{"formula": "Ru₃Ti", "sg": "Pm-3m", "xc": "GAM", "remark": "without LO-TO splitting", "top zone-centre optical mode [cm^-1]": 260}
{"formula": "YCuS2", "sg": "R-3m", "xc": "PBEsol", "remark": "without LO-TO splitting", "top zone-centre optical mode [cm^-1]": 431}
{"formula": "Ga₃AsSb₂", "sg": "P3m1", "case": "under 8 GPa pressure", "xc": "GAM", "calculated band-gap energy [eV]": 0.0}
{"formula": "WPtAl2", "sg": "P4/mmm", "xc": "PBEsol", "volume [Å3/atom]": 14}
{"formula": "PbRbSbCl₆", "sg": "P312", "case": "under 1 GPa pressure", "xc": "LDA", "calculated band-gap energy [eV]": 2.8}
{"formula": "Cu2AlGaS4", "sg": "I-4", "xc": "PET-OMat-S (machine-learned potential)", "remark": "without LO-TO splitting", "top zone-centre optical mode [cm^-1]": 419}
{"formula": "MoCs₂F₅", "sg": "P4/mmm", "case": "biaxially strained by +1.5% in the (001) plane", "xc": "HSE06", "remark": "not the ground state; without LO-TO splitting", "top zone-centre optical mode [cm^-1]": 503}
{"formula": "CuNb₅", "sg": "Cmmm", "xc": "HISS", "calculated band-gap energy [eV]": 0.0}
{"formula": "Al₃InSb₂Bi₂", "sg": "Fmm2", "xc": "r2SCAN", "me* [m₀]": 0.03}
{"formula": "Sc2S3", "sg": "R-3c", "case": "-0.8% biaxial strain in the (11-20) plane", "xc": "PBEsol", "volume [Å3/atom]": 20}
{"formula": "InVTiC", "sg": "P-6m2", "xc": "vdW-DF3-opt2", "volume [Å3/atom]": 14}
{"formula": "In₂AgNb", "sg": "P4/mmm", "xc": "PBEsol", "remark": "without LO-TO splitting", "top zone-centre optical mode [cm^-1]": 202}
{"formula": "ZnMg₅O₆", "sg": "P4/mmm", "case": "under 1.5 GPa pressure", "xc": "HSE06+BSE", "BSE refractive index at 589 nm": 1.904}
{"formula": "CoSrF₆", "sg": "R-3m", "case": "+1.5% strain applied along the [1-100] axis", "xc": "HSE06", "remark": "doubtful: a missing or small moment may come from starting with too little spin, or none", "maximum atom-resolved spin moment [μB]": 1.121}
{"formula": "C49 HfSi2", "sg": "Cmcm", "experimental value": "volume 16.23 Å³/atom (diffraction)", "xc": "LDA", "volume [Å3/atom]": 16}
{"formula": "Ru₂VZr", "sg": "P4/mmm", "xc": "PBEsol", "B0 [GPa]": 222}
{"formula": "BeMg3S3Se", "sg": "R3m", "xc": "PBEsol", "me* [m₀]": 0.25}
{"formula": "In3AlAs2Sb2", "sg": "Pmm2", "case": "+1% uniaxial strain along [010]", "xc": "GAM", "volume [Å3/atom]": 33}
{"formula": "Au₃ScY₂O₆", "sg": "C2/m", "xc": "r2SCAN", "ΔEf [eV atom⁻¹]": -2.4}
{"formula": "CdZn₃SSeTe₂", "sg": "Cm", "xc": "MACE-MPA-0 (machine-learned potential)", "ΔEf [eV atom⁻¹]": -0.6}
{"formula": "In₄Zn₂Ti₅Zr", "sg": "I4mm", "xc": "LDA", "remark": "doubtful: it includes the strain energy of another functional's geometry", "E_mix (ref. Zr₃ZnIn₂ and Ti₃ZnIn₂, both P4/mmm) [meV/atom]": 6.262}
{"formula": "BaHfV2O8", "sg": "P-3m1", "xc": "PET-MAD-S 1.6 (machine-learned potential)", "volume [Å3/atom]": 17}
{"formula": "GaCo₂Fe", "sg": "Fm-3m", "case": "+1.5% axial strain along [111] at fixed cross-section", "xc": "HSE06", "remark": "without LO-TO splitting", "top zone-centre optical mode [cm^-1]": 257}
{"formula": "Zn₃Au", "sg": "P6₃/mmc", "xc": "LDA", "DOS within ~0.2 eV of EF [states/eV per atom]": 0.227}